Q: What does PBE give for orthorhombic La3 Ni4 Si4 in Immm, No. 71?
A: The E_form is -0.8 eV atom⁻¹.

Task: estimate the PBE+D3(BJ) result for a freestanding sheet of Ge1 O4 Sn1 (+1.6% uniaxial strain along the shortest lattice vector).
Answer: ionisation energy 8.5 eV

Q: What does revPBE give for SnSiS4 in F-43m?
A: The calculated band gap Eg is 0.0 eV.

In experiments on unstrained Ba2YNbO6 (Fm-3m), the density is 6.11 g/cm³.
Q: What does r2SCAN give for Ba2YNbO6 in Fm-3m (+0.75% biaxial strain in the (001) plane)?
A: The mass density is 5.995 g/cc, the mean distance to the closest neighbouring atom is 2.222 Å, the shortest Ba nearest-neighbour distance is 2.999 Å, the d_max from Ba to its first coordination shell is 3.015 Å and the strain perpendicular to the (001) plane is -0.376 %.

Q: What does PBE give for tetragonal C1 N1 Zr2 in P4/mmm, No. 123?
A: The V/N is 13 A^3/atom.

As measured, Al1 Ru1 (Pm-3m) has a volume of 13.39 Å³/atom (diffraction).
Task: estimate the PET-OMat-S (machine-learned potential) result for hexagonal Al1 Ru1 in P-6m2, No. 187.
Answer: V/N 14 A^3/atom

As measured, unstrained Li2MnO3 (C2/m) has an ordered moment of 2.296 μB (single crystal, for Mn, 10 K, single-crystal neutron diffraction).
Q: What does LDA give for monoclinic Li2MnO3 ((001) in-plane biaxial strain of +3%, no out-of-plane cell relaxation)?
A: The maximum local spin moment is 2.548 Bohr magnetons, the ΔE vs. the undeformed cell is 14.16 meV atom⁻¹ and the mean in-plane stress (negative in compression) is 9.848 GPa.

Task: estimate the revPBE+D3(BJ) result for orthorhombic Al1 B3 N4 in Imm2, No. 44 (pressure: 0.5 GPa).
Answer: calculated min. direct gap 2.799 eV

Measurements on unstrained AlN (hexagonal, P63mc) find a band gap of 6.28 eV (0 K).
Q: What does r2SCAN+D4 give for wurtzite AlN in P63mc (+3% biaxial strain in the (0001) plane)?
A: The calculated band gap Eg is 4.3 eV.

Q: What does PET-OMAD-S+D3(BJ) (machine-learned potential) give for orthorhombic perovskite KNbO3 (-1% [100] uniaxial strain)?
A: The ΔE vs. the undeformed cell is 1.338 meV atom⁻¹ and the σ_uniaxial (tensile > 0) is -3.283 GPa.

Task: estimate the LDA result for orthorhombic Br1 P1 Si1 in Ima2, No. 46 (uniaxial [001] strain of +3%, laterally clamped) (remark: doubtful: it relaxed to a cell whose proportions differ from the given one's by over 8%).
Answer: ΔE vs. the undeformed cell 1.750 meV atom⁻¹ and σ_uniaxial (tensile > 0) 0.705 GPa

Task: estimate the revPBE result for monoclinic Ag2 O2 Pb1 in C2/c, No. 15.
Answer: calculated band gap Eg 1.4 eV

Task: estimate the PBEsol result for cubic Bi1 K1 O3 in Pm-3m, No. 221 (fixed KNbO3 cell).
Answer: aggregate shear-wave velocity VS 3.700 km s⁻¹ and θD from the mean sound velocity 526.5 K

Task: estimate the PBE result for trigonal Al1 Ga1 N1 P1 in P3m1, No. 156.
Answer: V/N 15 A^3/atom

Q: What does PBE give for Ba5Cr2Al3Sn in P-6m2?
A: The E_form is 0.0 eV atom⁻¹.

Experimentally, AlSb (F-43m) has a band gap of 1.65 eV (300 K).
Q: What does r2SCAN0 give for wurtzite AlSb in P6_3mc, No. 186?
A: The calculated band gap Eg is 2.6 eV.

Q: What does PBEsol give for hexagonal Ge1 Hf1 Rh1 in P-62m, No. 189 (biaxially strained by +1% in the (0001) plane)?
A: The electronic DOS in a window of about ±0.2 eV centered on the Fermi energy is 0.721 states/eV per atom and the mean in-plane stress (negative in compression) is 2.042 GPa.

Experimentally, FeNi3 (Pm-3m) has a saturation moment per atom of 1.2 μB (Cu3Au type, 0 K, ordered state).
Task: estimate the r2SCAN result for L12 FeNi3 in Pm-3m, No. 221.
Answer: total magnetic moment per atom 1.3 μB per atom

Task: estimate the MACE-MPA-0 (machine-learned potential) result for 2H-SiGe (uniaxial [0001] strain of -3.6%, laterally clamped).
Answer: wavenumber of the lowest-lying optical phonon at the Brillouin zone centre (negative if imaginary) 89.56 cm-1

Task: estimate the PBE+D3(BJ) result for monoclinic Ag1 As3 Cu4 S4 in Pm, No. 6 (pressure: 2 GPa).
Answer: electronic DOS in a window of about ±0.4 eV centered on the Fermi energy 0.310 states/eV per atom

Q: What does PBE give for orthorhombic Co6 Cr2 P5 Sr1 in Pmmn, No. 59?
A: The V/N is 13 A^3/atom.

Task: estimate the r2SCAN result for hexagonal Au4 Cd6 Rb1 in P-6m2, No. 187.
Answer: mass density 10.21 g/cc, mean distance to the closest neighbouring atom 2.880 Å, a-axis length 7.973 Å, c lattice constant 4.573 Å and mean distance between the Cd site and its first-shell neighbors 3.038 Å

As measured, CsCl (Pm-3m) has a band gap of 8.2 eV.
Q: What does PBE+D4 give for B2 CsCl?
A: The calculated min. direct gap is 5.347 eV.

Task: estimate the PBE result for tetragonal Al2 Ga1 In1 P4 in P-42m, No. 111 (-3.6% [001] uniaxial strain).
Answer: ΔE vs. the undeformed cell 6.606 meV atom⁻¹ and σ_uniaxial (tensile > 0) -2.528 GPa

Task: estimate the PBEsol result for orthorhombic Ga1 N7 Sc6 in Immm, No. 71 (biaxially strained by +1% in the (100) plane).
Answer: calculated band gap Eg 0.2 eV

Task: estimate the MACE-MPA-0 (machine-learned potential) result for cubic C3 Ge1 Si4 in P-43m, No. 215 (+2% [111] uniaxial strain).
Answer: ΔE vs. the undeformed cell 4.027 meV atom⁻¹ and σ_uniaxial (tensile > 0) 5.033 GPa

Q: What does r2SCAN give for cubic Cl3 P1 Sr3 in Pm-3m, No. 221?
A: The harmonic mean of the directional hole effective masses is 0.446 m₀.

Experiment gives AgRhO2 (R-3m) an optical gap of 1.7 eV (the onset of absorption, at an unstated temperature, by diffuse reflectance, on a powder in KBr).
Q: What does HSE06@PBE give for 3R-AgRhO2?
A: The calculated band gap Eg is 1.9 eV.

Experiment gives Cl2 Sr1 (Fm-3m) a band gap of 7.5 eV (Cl K and L2).
Q: What does r2SCAN give for tetragonal Cl2 Sr1 in P4_2/mnm, No. 136?
A: The calculated band gap Eg is 6.0 eV.

Q: What does HSE06@PBE give for a sheet of PtSSe (+4.8% biaxial strain in its plane) (remark: doubtful)?
A: The electron affinity (EA) is 4.6 eV.

Measurements on unstrained Li1 Mn1 O2 (orthorhombic, Pmmn) find a density of 4.2 g/cm³.
Task: estimate the PBEsol result for orthorhombic Li1 Mn1 O2 in Fddd, No. 70 (biaxially strained by -2.25% in the (001) plane).
Answer: a-axis length 7.718 Å, lattice constant b 7.778 Å, c lattice constant 9.467 Å, mass density 4.389 g/cc, mean distance to the closest neighbouring atom 1.905 Å and shortest O nearest-neighbour distance 1.880 Å

Q: What does HSE06@PBE give for monoclinic Ge2 N1 O1 P1 in Cc, No. 9 (biaxially strained by +1.2% in the (001) plane)?
A: The calculated band gap Eg is 3.2 eV.